Calculated properties

Task: estimate the DFT (r2SCAN) result for Sc6RhPd5 [No. 65].
Answer: calculated bandgap energy 0.00 eV

Task: estimate the hybrid DFT (HSE06) result for K3ScU2Se6 [No. 12].
Answer: calculated bandgap energy 0.89 eV

Task: estimate the DFT (r2SCAN) result for ScCoNiAl [F-43m].
Answer: calculated bandgap energy 0.00 eV

As measured, LaSeF (P63/mmc) has a band gap of 2.81 eV (powder, diffuse reflectance).
Q: What does hybrid DFT (HSE06) give for LaSeF (lanthanum fluoroselenide) [No. 194]?
A: The calculated bandgap energy is 2.62 eV.

Task: estimate the hybrid DFT (HSE06) result for Ti2IBr2Cl [No. 31].
Answer: calculated bandgap energy 2.56 eV

Q: What does hybrid DFT (HSE06) give for Gd3Al4CmO12 [Pm]?
A: The calculated bandgap energy is 6.26 eV.

Q: What does hybrid DFT (HSE06) give for Ca2Pd4SbAs3 [No. 115]?
A: The calculated bandgap energy is 0.00 eV.

Q: What does hybrid DFT (HSE06) give for Li4Co3OF11 [P1]?
A: The calculated bandgap energy is 3.35 eV.

Task: estimate the hybrid DFT (HSE06) result for MgInAs [No. 166].
Answer: calculated bandgap energy 0.00 eV

Task: estimate the hybrid DFT (HSE06) result for Na3InCr2Se6 [No. 12].
Answer: calculated bandgap energy 1.84 eV

Task: estimate the DFT (r2SCAN) result for Ca2Ir2InAl3 [No. 8].
Answer: calculated bandgap energy 0.00 eV

Q: What does hybrid DFT (HSE06) give for LaRuIrSi2 [No. 119]?
A: The calculated bandgap energy is 0.00 eV.

Task: estimate the DFT (r2SCAN) result for ScFe2Al10 [No. 63].
Answer: calculated bandgap energy 0.00 eV

Task: estimate the hybrid DFT (HSE06) result for Ra2Cr2OSe2F2 [No. 139].
Answer: calculated bandgap energy 1.52 eV

Q: What does r2SCAN+rVV10 give for EuBr2·6H2O [No. 150]?
A: The calculated bandgap energy is 0.19 eV.

As measured, KHgAs (P63/mmc) has a band gap of 0.14 eV (single crystal, thermal activation fit of resistivity).
Task: estimate the hybrid DFT (HSE06) result for KHgAs [P63/mmc].
Answer: calculated bandgap energy 0.00 eV

Task: estimate the DFT (r2SCAN) result for Ca2Pd3AuIn2 [No. 156].
Answer: calculated bandgap energy 0.00 eV

Q: What does hybrid DFT (HSE06) give for Cu2Zn3(SO4)2(OH)6·4H2O [No. 2]?
A: The calculated bandgap energy is 4.52 eV.

Q: What does hybrid DFT (HSE06) give for alpha-Ca2SiO3(OH)2?
A: The calculated bandgap energy is 6.50 eV.

Task: estimate the DFT (r2SCAN) result for Ta2MoRh [No. 123].
Answer: calculated bandgap energy 0.00 eV

Q: What does hybrid DFT (HSE06) give for Ag6CoF12 [P-1]?
A: The calculated bandgap energy is 0.00 eV.

Q: What does hybrid DFT (HSE06) give for RbKPbF6 [No. 163]?
A: The calculated bandgap energy is 5.87 eV.

Q: What does hybrid DFT (HSE06) give for LiMnAs2O7 [No. 1]?
A: The calculated bandgap energy is 2.83 eV.

Q: What does hybrid DFT (HSE06) give for Ca2AuBi [Fm-3m]?
A: The calculated bandgap energy is 0.00 eV.

Task: estimate the DFT (r2SCAN) result for MoAlP [I4mm].
Answer: calculated bandgap energy 0.00 eV

Task: estimate the hybrid DFT (HSE06) result for NpHS [No. 187].
Answer: calculated bandgap energy 1.01 eV

Q: What does hybrid DFT (HSE06) give for C16H22Ce2O14P4 [No. 2]?
A: The calculated bandgap energy is 3.83 eV.

Q: What does hybrid DFT (HSE06) give for double perovskite Sr2InIrO6?
A: The calculated bandgap energy is 1.46 eV.

Task: estimate the r2SCAN+U result for BaCu2V2O8 [I-42d].
Answer: calculated bandgap energy 2.15 eV

Task: estimate the DFT (r2SCAN) result for LaRuB4 [No. 55].
Answer: calculated bandgap energy 0.00 eV

Q: What does hybrid DFT (HSE06) give for GeRuSe [Pmn21]?
A: The calculated bandgap energy is 1.15 eV.

Q: What does hybrid DFT (HSE06) give for Ba3ScU2O9 [Cm]?
A: The calculated bandgap energy is 2.07 eV.